Simulation summary

With DFT-r2SCAN, we obtain for TlO(OH) [Pmn21] a net magnetic moment of 0.00 μB per atom.
Calculations on Hf4TiN4 [I4/m] with DFT-r2SCAN yield a density of 12.14 g/cm³, an energy above competing phases of 52 meV/atom, a cohesive energy of 7.24 eV/atom and a states at Fermi level of 0.38 per eV per atom.
With r2SCAN+rVV10, we obtain for orthorhombic ScRhSi(001) surface [Pnma] a work function of 3.05 eV.
Calculations on tetragonal Cd₂SnSiP₄ [I4̄] with r2SCAN+rVV10 yield a share of the equilibrium shape on {001} of 1.1 %.
When Os2Si3 (orthorhombic, Pbcn) is measured, the density is 11.15 g/cm³ (X-ray density). With r2SCAN+rVV10, we obtain for tetragonal Os₂Si₃ [P4̄c2] a density of 11.07 g/cm³, an energy above competing phases of 36 meV/atom and a cohesive energy of 6.74 eV/atom.
With DFT-r2SCAN, we obtain for orthorhombic Pt₃Si₂(130) surface [Cmcm] a work function of 5.07 eV.
With DFT-r2SCAN, we obtain for MgAl2SiN4 [I-42m] a depth of the self-trapped hole's level of 1.10 eV and a hole self-trapping energy of 0.36 eV.
With DFT-r2SCAN, we obtain for orthorhombic Al₁₆Ti₇OsO₄₀ [Fmm2] a density of 4.06 g/cm³, an energy above competing phases of 47 meV/atom and a cohesive energy of 6.47 eV/atom.
With DFT-r2SCAN, we obtain for zircon-type DyAsO₄ a formation energy of -2.63 eV per atom.
Calculations on the (111) surface of KSr4(BO3)3 [Ama2] with DFT-r2SCAN (remark: may be polar) yield a surface energy of 0.99 J/m².
Calculations on Ru3Rh2 [P21/m] with DFT-r2SCAN yield a theoretical band gap of 0.00 eV.
Calculations on a neutral Te vacancy in Ag2HgSnTe4 [I-4] (Te-rich) with r2SCAN+rVV10 yield a formation energy of 1.42 eV.
As measured, PrCo4B (P6/mmm) has a saturation moment per atom of 0.85 μB (CeCo4B type, 4.2 K). With DFT-r2SCAN, we obtain for hexagonal PrCo₄B [P6/mmm] (remark: 4f moments left out; the magnetic order is undecided) a net magnetic moment of 0.73 μB per atom.
With DFT-r2SCAN, we obtain for tetragonal MoZnAl₂ [I4/mmm] a volume of 14.6 Å³ per atom.
With DFT-r2SCAN, we obtain for tetragonal Sr₄Ca₁₁CuO₁₆(301) surface [I4/mmm] a surface energy of 0.88 J/m².
Calculations on orthorhombic Li₂BeSiO₄ [C222₁] with DD-RSH-CAM yield a theoretical excess of the least direct gap over the band gap by DD-RSH-CAM of 0.00 eV.
With r2SCANh, we obtain for monoclinic Ga₇AlNb₈O₃₂ [Cm] a theoretical band gap with spin-orbit coupling of 4.91 eV, a density of 5.00 g/cm³ and an energy above competing phases of 1 meV/atom.
Calculations on the (010) surface of Dy2Co2In [Cmmm] with DFT-r2SCAN yield a surface energy of 1.14 J/m².
With DFT-r2SCAN, we obtain for tetragonal Sr₅Mn₅O₁₃(110) surface [P4/m] an adsorption energy of CO on a metal or metalloid ion of -0.24 eV.
As measured, ScNbO4 (P2/c) has a band gap of 4.8 eV (monoclinic wolframite-type, powder, UV-vis diffuse reflectance). With an optimally tuned hybrid with spin-orbit coupling, we obtain for wolframite-type ScNbO4 [P2/c] a theoretical band gap of 5.65 eV.
Calculations on monoclinic Bi₅Ir₂O₁₂ [C2/m] with r2SCAN+rVV10 yield a volume of 14.3 Å³ per atom.
With DFT-r2SCAN, we obtain for orthorhombic Ca₃Ga₃Al [Imm2] a net magnetic moment of 0.00 μB per atom.
With the study of doping limits (r2SCAN, against HSE06's band edges), we obtain for BaNd2S4 [Pnma] a n-type doping limit below the conduction-band bottom of -0.69 eV and a p-type doping limit above the valence-band top of 0.31 eV.
Calculations on tetragonal GaPSe₄ [P4̄2c] with optB86b-vdW yield a volume of 27.5 Å³ per atom.
Calculations on monoclinic BaAu₂Bi₂(112̄) surface [P2₁/m] with r2SCAN+rVV10 yield a work function of 3.79 eV.
With DFT-r2SCAN, we obtain for orthorhombic K₂Sn₃O₇ [Pnma] a shear modulus of 47 GPa and a Young's modulus of 122 GPa.
With r2SCAN+rVV10, we obtain for B3 BeS (remark: no self-trapped carrier was found) a hole self-trapping energy of 0.00 eV.
With DFT-r2SCAN, we obtain for orthorhombic LaMn₂B₆(121) surface [Immm] (without spin polarization) a work function of 3.80 eV.
With r2SCAN+rVV10, we obtain for monoclinic InAsTe₃(001) surface [P2₁/m] a work function of 5.27 eV.
With r2SCAN+rVV10, we obtain for the (110) surface of Al2GeSe [I-42d] an ionization potential of 5.20 eV.
With DFT-r2SCAN, we obtain for monoclinic PdTe₅ [P2/m] a formation energy of -0.13 eV per atom.
With r2SCAN+rVV10, we obtain for monoclinic CsAuTe₂Se(110) surface [C2/c] a surface energy of 0.28 J/m².